Calculated properties

HSE06 gives orthorhombic NdO6TaTi (Pna21) (remark: 4f levels left out) a computed min. direct gap of 4.72 eV. Experimentally, NbO4Y (monoclinic fergusonite, C2/c) has a band gap of 4.56 eV (powder, 300 K, diffuse reflectance). HSE06 gives tetragonal NbO4Y (I41/amd) a computed min. direct gap of 5.69 eV. r²SCAN gives monoclinic AgWO3(OH)·H2O (P21) a computed min. direct gap of 2.27 eV.